DFT results

InAgRb2Cl6 double perovskite (Fm-3m, No. 225); PBEsol; atomic volume: 27.4 Å³/atom
Ta2ScLuSe8 (Cm, No. 8), +3% biaxial strain parallel to (010), zero out-of-plane strain; MACE-MPA-0+D3(BJ) (machine-learned potential); E_strained − E_unstrained: 7.970 meV per atom; average in-plane stress (tensile positive): 1.712 GPa
magnesium zirconate (Pm-3m, No. 221); PBE (remark: doubtful); orientationally averaged effective hole mass (harmonic average): 1.624 m_e
Nb2TiN3 (C2/m, No. 12), C2/m site ordering; PBE; atomic volume: 10.4 Å³/atom
MoHfTe4 (Pm, No. 6), keeping the TiMoTe4 lattice; PBE+D3(BJ); nearest-neighbor distance averaged over all atoms: 2.756 angstrom; mean Hf-site bond distance (CN = 8): 2.885 angstrom
Zr8N5 (P-4m2); r2SCAN; formation enthalpy: -1.57 eV per atom
hexagonal Ni2In (P63/mmc), at 12 GPa; PBE; volume change: -7.202 %
cobalt aluminate spinel; r2SCAN (remark: not the ground state); calculated energy band gap: 2.10 eV; vs observed: CoAl2O4 (Fd-3m): band gap = 3.9 eV (powder, nanostructure, diffuse reflectance)
Ca4Ni6WO16 (Fmm2); PBE+U; maximum spin magnetic moment on a single atom: 2.070 Bohr magnetons
elpasolite cesium sodium yttrium chloride; vdW-DF2; calculated Eg^dir: 4.839 eV
CuAlTi2O6 (R3), +2.4% biaxial strain in the (0001) plane, other dimensions held; PBEsol; lowest zone-center optical phonon frequency (negative if imaginary): 60.08 cm^-1
InGaAl2O6 (P-3m1); PBE; orientationally averaged effective hole mass (harmonic average): 1.522 m_e
wurtzite lithium fluoride (P6_3mc, No. 186), -1% (0001) biaxial strain; PBEsol; atomic volume: 9.9 Å³/atom; vs observed: unstrained LiF (Fm-3m): volume = 8.17 Å³/atom (diffraction)
dicobalt silicide (Fm-3m, No. 225); PBEsol; magnetic moment per atom: 0.18 Bohr magnetons per atom
AlCo2Nb (P4/mmm, No. 123); PBE; DOS within ~0.2 eV of EF: 0.734 states/eV per atom; average band velocity magnitude at EF: 3.843 10⁵ m/s
CaZnSeTe (R3m), at 3 GPa; HSE06@PBE; calculated Eg^dir: 2.204 eV